First-principles data

crystal & space group & case & expt. & functional & remark & result \\
\hline
orthorhombic WRe & Cmmm & 16 GPa & - & EAM (force field) & - & enthalpy per atom referenced to the CsCl-type polymorph -319.2 meV atom⁻¹ \\
vacancy-ordered double perovskite Cs$_2$PtI$_6$ & - & (111) biaxial strain, ε$_∥$ = +2.4%, ε$_⊥$ = 0 & - & r²SCAN+rVV10 & - & electron effective mass m* 0.39 m_0 \\
trigonal Ta$_3$Si$_3$C$_4$Ge$_2$ & P3m1 & 20 GPa & - & GGA-PBE & - & density of states within about 0.4 eV of the Fermi energy 0.369 states/eV per atom \\
wurtzite GaN & P63mc & +3% biaxial strain in the (11-20) plane & unstrained GaN (P63mc): volume 11.52 Å³/atom (diffraction) & LAK & - & cell volume per atom 12.3 Å³/atom \\
trigonal Sn$_2$GeSi & P3m1 & under biaxial strain of -0.75% in the (0001) plane & - & GFN1-xTB (tight binding) & - & cell volume per atom 27.7 Å³/atom \\
rhombohedral NaLiP$_2$F$_{12}$ & R$\bar{3}$m & - & - & GGA-PBE & doubtful & hole conductivity effective mass (directional harmonic mean) 5.317 m_0 \\
cubic perovskite SrSnO$_3$ & - & - & SrSnO3 (Pnma): optical gap 3.88 eV (298 K, direct allowed transition, undoped, UV-visible absorption) & GW (G0W0 from LDA) & - & calculated energy gap 3.20 eV \\
rhombohedral Ba$_2$BiTaO$_6$ & R$\bar{3}$ & under uniaxial strain of +2% in the [1$\bar{1}$00] direction & Ba2BiTaO6 (R-3): band gap 3.2 eV (film, 40 nm, optical absorption) & HSE06@PBE & doubtful: the cells may differ in a second way, such as a distortion that only some of them made, so their differences needn't come from the stated change & calculated smallest direct gap 3.627 eV \\
tetragonal LiAlSi & P4/nmm & - & - & r²SCAN & - & elastic stiffness coefficient c$_{33}$ 87.82 GPa; elastic stiffness coefficient c$_{44}$ 22.33 GPa; ν (Hill average) 0.278; longitudinal acoustic velocity (polycrystalline average) 6.526 km/s; transverse wave speed c$_T$ in a polycrystalline solid 3.622 km/s; elastic-constant Debye temperature T$_D$ 460.2 K \\
trigonal CaH$_{12}$O$_6$I$_2$ & P321 & - & - & SevenNet-l3i5 (machine-learned potential) & - & lowest optical-branch frequency at the BZ center (negative for an imaginary mode) 41.65 cm⁻¹ \\
ilmenite-type LiNbO3 & R-3 & - & LiNbO3 (R3c): smallest direct gap 3.8 eV (single crystal, optical absorption) & LDA & - & calculated smallest direct gap 3.953 eV \\
Ca$_3$PCl$_3$ perovskite & - & - & - & GGA-PBE & - & hole conductivity effective mass (directional harmonic mean) 0.455 m_0 \\
monoclinic Ti$_7$C$_2$N$_5$ & C2/m & C2/m site ordering, fraction of unlike pairs = 48% & - & GGA-PBEsol & - & enthalpy of formation -1.65 eV atom⁻¹ \\
monoclinic In$_2$GaAlO$_6$ & Cm & under uniaxial strain of +0.8% in the [010] direction & - & GGA-PBE & - & total energy per atom referenced to zero strain 0.365 meV atom⁻¹; uniaxial normal stress (compression negative) 1.383 GPa \\
wurtzite MgTe & P63mc & - & volume 33.00 Å³/atom (diffraction) & MACE-MPA-0 (machine-learned potential) & - & cell volume per atom 34.5 Å³/atom \\
monoclinic Ho$_4$MnS$_7$ & Cm & - & - & GGA-PBE & - & cell volume per atom 21.7 Å³/atom \\
cubic CdZn$_3$S$_4$ & P$\bar{4}$3m & - & - & rev-vdW-DF2 & - & bulk modulus K 67 GPa \\
WVO4 & I-4m2 & on the lattice of TiVO4 & - & LAK & - & net magnetization 0.46 μB per atom \\
monoclinic VPtS$_4$ & P2/m & 2 GPa & - & HSE & - & max. atomic spin moment m$_s$ 1.455 μ_B \\
tetragonal PbRu$_2$SnO$_6$ & P4/mmm & - & - & GGA-PBEsol & doubtful & net magnetization 0.32 μB per atom \\
monoclinic LiBi$_8$InTe$_{14}$ & P2/m & -4.5% axial strain along [010] at fixed cross-section & - & PBE+D3(BJ) & - & total energy per atom referenced to zero strain 16.40 meV atom⁻¹; uniaxial normal stress (compression negative) -3.601 GPa \\
hexagonal Ni$_2$Mo & P6$_3$/mmc & - & - & PET-OMat-S (machine-learned potential) & - & cell volume per atom 12.2 Å³/atom \\
Pd3Au3Sn2 & Pmm2 & -0.8% biaxial strain in the (001) plane & - & GGA-PBEsol & - & cell volume per atom 17.0 Å³/atom \\
tetragonal YIn$_2$BN$_4$ & I4/mmm & - & - & r²SCAN & - & electron effective mass m* 0.10 m_0 \\